When rhombohedral ZnSiO3 (No. 155) is calculated with DFT (r2SCAN), the theoretical widest gap near the Fermi level is 4.000 eV and the theoretical gap between filled and empty levels is 4.000 eV. When a Cr_Ni center in tetragonal NiTa2O6 (No. 136) (25% Cr) is calculated with PBE0 (remark: doubtful: the moment doesn't fit the electron count, so bands are partly filled on this k-mesh), the theoretical widest gap near the Fermi level is 3.002 eV, the theoretical gap between filled and empty levels is 0.000 eV, the net spin moment of the cell is 9 μB and the largest spin moment on one atom is 2.880 μB. We ran PBE0 on Mo substituting for Sn in 4H-SnS2 (P63mc) (1 in 8) (remark: doubtful: the moment doesn't fit the electron count, so bands are partly filled on this k-mesh) and found that its theoretical widest gap near the Fermi level is 0.318 eV, its theoretical gap between filled and empty levels is 0.000 eV, its net spin moment of the cell is 1 μB and its largest spin moment on one atom is 0.931 μB. In experiments on undoped SnS2 (4-layer polytype, P63mc), the band gap is 2.22 eV (optical absorption). We ran hybrid DFT (HSE06) on orthorhombic MnF2 (No. 60) and found that its theoretical widest gap near the Fermi level is 4.864 eV, its theoretical gap between filled and empty levels is 4.864 eV and its largest spin moment on one atom is 4.445 μB. As measured, MnF2 (phase not stated) has a band gap of 9.9 eV (polymorph uncertain). As measured, MnF2 (rutile, P42/mnm) has an ordered moment of 5 μB (for Mn). When triclinic CuNb2O6 (No. 2) is calculated with BLYP (remark: not the ground state; doubtful), the theoretical widest gap near the Fermi level is 1.278 eV. When CuNb2O6 (phase not stated) is measured, the band gap is 1.9 eV (powder, p-type, solution combustion synthesis, calcined at 600 C). When a Vac_O (q = 0) center (site 2 of 8) in monoclinic ordered Sr0.75Ca0.25SnO3 (No. 6) (40-atom cell) is calculated with PBEsol+D3(BJ), the theoretical widest gap near the Fermi level is 1.074 eV and the theoretical gap between filled and empty levels is 1.074 eV. We ran r2SCANh on tetragonal Zn3Al2Sn3N8 (No. 81) and found that its theoretical widest gap near the Fermi level is 1.682 eV and its theoretical gap between filled and empty levels is 1.682 eV. When an Y_Sc center in rhombohedral Sc3IrO6 (No. 148) (1 in 12) is calculated with DD-r2SCANH, the theoretical widest gap near the Fermi level is 4.412 eV and the theoretical gap between filled and empty levels is 4.412 eV. We ran DFT (PBEsol) on InGa2Al5As8 (Cm) and found that its theoretical widest gap near the Fermi level is 0.886 eV and its theoretical gap between filled and empty levels is 0.886 eV. We ran DFT (PBEsol) on monoclinic ordered In0.25Al0.75P (No. 7) and found that its theoretical widest gap near the Fermi level is 1.728 eV and its theoretical gap between filled and empty levels is 1.728 eV. We ran r2SCAN0 on a Vac_Zn (q = 0) center in monoclinic Cd2ZnS2Te (No. 8) (36-atom cell) (remark: doubtful: the k-mesh, or the interpolation on it, may be too coarse) and found that its theoretical widest gap near the Fermi level is 1.220 eV, its net spin moment of the cell is 0.000 μB and its largest spin moment on one atom is 0.284 μB. We ran rev-vdW-DF2 on orthorhombic ordered In0.2Ga0.4Al0.4N (No. 44) and found that its theoretical widest gap near the Fermi level is 1.832 eV and its theoretical gap between filled and empty levels is 1.832 eV. We ran EV93 on a Vac_O (q = 0) center (site 1 of 2) in tetragonal LuSi2NbO8 (No. 82) (60-atom cell) and found that its theoretical widest gap near the Fermi level is 1.478 eV and its theoretical gap between filled and empty levels is 1.253 eV. We ran hybrid DFT (HSE06) on orthorhombic K2CuBr3 (No. 62) and found that its theoretical widest gap near the Fermi level is 3.634 eV and its theoretical gap between filled and empty levels is 3.634 eV. We ran MGGAC on tetragonal KAcCl4 (No. 123) and found that its theoretical widest gap near the Fermi level is 5.556 eV and its theoretical gap between filled and empty levels is 5.556 eV. We ran DFT (r2SCAN) on a Vac_B (q = 0) center in a sheet of BSe (36-atom cell) and found that its theoretical widest gap near the Fermi level is 1.889 eV and its theoretical gap between filled and empty levels is 0.000 eV.